Simulation summary

crystal  space group  system  functional  remark  result  experiment
Si₂CGe  Cmm2  +3% strain along [001], no Poisson relaxation  DFT-PBEsol  -  electronic density of states near the Fermi level (within about 0.4 eV) 0.082 states/eV per atom; E(ε) − E(0) 7.497 meV per atom; longitudinal stress in uniaxial tension (+) or compression (−) 5.655 GPa  -
Sc2RuAu  P42/mmc  -  DFT-PBEsol  -  electronic density of states near the Fermi level (within about 0.4 eV) 0.481 states/eV per atom  -
CdBAsO₅  P3₁21  -  MACE-MPA-0 (machine-learned potential)  -  E_f -1.70 eV per atom  -
SnK₂I₆  P2₁/c  -  DFT-r2SCAN  -  E_f -1.15 eV per atom  -
1T-CrS₂  -  -  rev-vdW-DF2  -  theoretical band gap 0.00 eV  -
Zn₁₂Mn  Im3̄  -  PET-OMat-S (machine-learned potential)  -  polycrystalline P-wave velocity 3.601 km s⁻¹; speed of sound (shear waves, polycrystal) 1.435 km s⁻¹; Debye temperature Θ_D from the average sound velocity 194.8 K  -
C₅H₄N₂O₃S₂  P1̄  at 1 GPa  HISS  -  theoretical E_g^dir 3.699 eV  -
In₃AuRh₄  P4/mmm  -  PET-OMat-S (machine-learned potential)  -  compression modulus 153 GPa  -
C₈H₁₈As₂O₄  C2/m  at 1 GPa  r²SCAN+D3(BJ)  doubtful  hole effective mass (harmonic mean over directions) 3.493 m_0  -
γ-GeTe  -  at 4 GPa  LAK  doubtful  n at 589 nm 3.078; extinction coefficient κ (λ = 589 nm) 6.518  GeTe (R3m) at ambient pressure: refractive index = 6
Ag₃Sr  P6₃/mmc  -  DFT-PBEsol  -  Debye temperature Θ_D from the average sound velocity 182.7 K  -
SnPbO₃  C2/m  biaxially strained by +1.5% in the (001) plane  rev-vdW-DF2  -  E(ε) − E(0) 3.844 meV per atom; ⟨σ_∥⟩ (tension positive) 2.708 GPa  -
rutile NiF2  P42/mnm  -  PBEsol+DMFT  not the ground state  largest long-lived d-shell local moment in the paramagnetic state 1.933 μB; instantaneous d-shell moment (maximum over sites) 1.949 μB  -
MnCsSb  P4/nmm  -  r²SCAN+rVV10  -  theoretical band gap 0.93 eV  -
chalcopyrite CdGeP₂  I4̄2d  +2.4% biaxial strain in (110), no Poisson relaxation  PET-OMAD-S (machine-learned potential)  -  E(ε) − E(0) 12.70 meV per atom; ⟨σ_∥⟩ (tension positive) 3.637 GPa  -
Mg2HfAu2Ga2  R-3m  -  DFT-HSE06  doubtful: it includes the strain energy of another functional's geometry  E_f -0.44 eV per atom  -
Cd₃BeSe₂Te₂  Pmm2  cell parameters taken from BeHg₃Se₂Te₂  SG4  -  theoretical E_g^dir 0.638 eV  -
VTaB₄  Pmma  -  rVV10+SOC  -  electronic density of states near the Fermi level (within about 0.4 eV) 0.413 states/eV per atom  -
IrF₄  Fdd2  biaxially strained by -0.5% in the (100) plane  DFT-HSE06  -  theoretical band gap 1.76 eV  -
Tl₄Se₅Te  I4/m  at 2 GPa  DFT-PBEsol  -  electronic density of states near the Fermi level (within about 0.2 eV) 0.526 states/eV per atom  -
ilmenite-type MnGeO3  R-3  -1% biaxial strain in the (0001) plane  DFT-PBEsol  -  cell volume per atom 10.4 Å³/atom  unstrained MnGeO3 (Pbca): volume = 12.20 Å³/atom (diffraction)
Ir₂PtSi₂  P3̄m1  -  DFT-r2SCAN  -  E_f -0.61 eV per atom  -
GaInSeTe  P6̄m2  -  LAK  -  hole effective mass (harmonic mean over directions) 0.316 m_0  -
MoV₃C₄  Imma  -  MACE-MPA-0 (machine-learned potential)  -  cell volume per atom 9.4 Å³/atom  -